First-principles data

crystal; symmetry; system; functional; theoretical bandgap [eV]; observed
In4AlN5; Cm; -1% biaxial strain in the (001) plane; HSE06; 1.12; -
C2H6Cd; P21/c, no. 14; -; optPBE-vdW; 3.60; -
AgMg2O6Br; R3, no. 146; using the Mg2AgO6I cell parameters; HSE03; 0.00; -
BiCs4SbO5; Cm, no. 8; -; DD-RSH-CAM; 5.06; -
Li3CuCl6; R3; -; PBEsol; 0.33; -
MnLiCs2I6; P-3m1, no. 164; -; HSEsol; 0.00; -
PdIr5; Pm, no. 6; under 4 GPa pressure; r2SCAN; 0.00; -
pavonite (Bi3AgS5); -; -; r2SCANh; 1.17; band gap = 0.6 eV (polycrystal, 295 K, diffuse reflectance absorption edge)
CoFe2; P-3m1, no. 164; (0001) plane strained biaxially by -2.4%; HSE06; 0.00; -
NaBe2Zn2P3; R-3m; R-3m order with 100% unlike pairs; PBE0-1/3; 1.94; -
CoV11; Immm, no. 71; -2.4% [001] uniaxial strain; HISS; 0.00; -
AsS2; P63/mmc, no. 194; -; HSE06+D3(BJ); 0.00; -